{"formula": "Ca10InNb5O24 (calcium indium niobium oxide)", "sg": "P1, no. 1", "xc": "r2SCAN+SOC", "SOC-corrected r2SCAN band gap [eV]": 3.45}
{"formula": "K3Ag3Sb2 (potassium silver antimonide)", "sg": "R-3m, no. 166", "xc": "r2SCAN+SOC", "SOC-corrected r2SCAN band gap [eV]": 1.26}
{"formula": "RbMg4BiSb2", "sg": "P4/mmm", "xc": "r2SCAN+SOC", "SOC-corrected r2SCAN band gap [eV]": 0.69}
{"formula": "C12H4Cl4S4", "sg": "P2_1/c, no. 14", "xc": "r2SCAN+SOC", "SOC-corrected r2SCAN band gap [eV]": 2.32}
{"formula": "K4CaU3S12 (potassium calcium uranium sulfide)", "sg": "Im-3m, no. 229", "xc": "r2SCAN+SOC", "SOC-corrected r2SCAN band gap [eV]": 0.30}
{"formula": "Ga2I3 (gallium iodide)", "sg": "P2_1/c, no. 14", "xc": "r2SCAN+SOC", "SOC-corrected r2SCAN band gap [eV]": 2.47}
{"formula": "tetragonal Na3PS4", "xc": "r2SCAN+SOC", "SOC-corrected r2SCAN band gap [eV]": 2.66, "observed": "band gap = 4.05 eV (powder, UV-vis diffuse reflectance)"}
{"formula": "Cs2GeF6", "sg": "Fm-3m, no. 225", "xc": "r2SCAN+SOC", "SOC-corrected r2SCAN band gap [eV]": 7.36}
{"formula": "IrSb2 (iridium antimonide)", "sg": "P2_1/c, no. 14", "xc": "r2SCAN+SOC", "SOC-corrected r2SCAN band gap [eV]": 0.59, "observed": "band gap = 0.98 eV (polycrystal, from high-temperature transport measurements)"}
{"formula": "C8H5FeNO2S", "sg": "P-1, no. 2", "xc": "r2SCAN+SOC", "SOC-corrected r2SCAN band gap [eV]": 2.64}
{"formula": "CaThBr6", "sg": "Pmma", "xc": "r2SCAN+SOC", "SOC-corrected r2SCAN band gap [eV]": 2.51}
{"formula": "Cs3KAu2O (cesium potassium gold oxide)", "sg": "Immm, no. 71", "xc": "r2SCAN+SOC", "SOC-corrected r2SCAN band gap [eV]": 0.45}